According to GAM, Ta2O5 (space group Pmmn) (+3% uniaxial strain along [010]) has a volume of 14.4 Å³ per atom. As measured, unstrained Ta2O5 (Pmmm) has a volume of 12.73 Å³/atom (diffraction).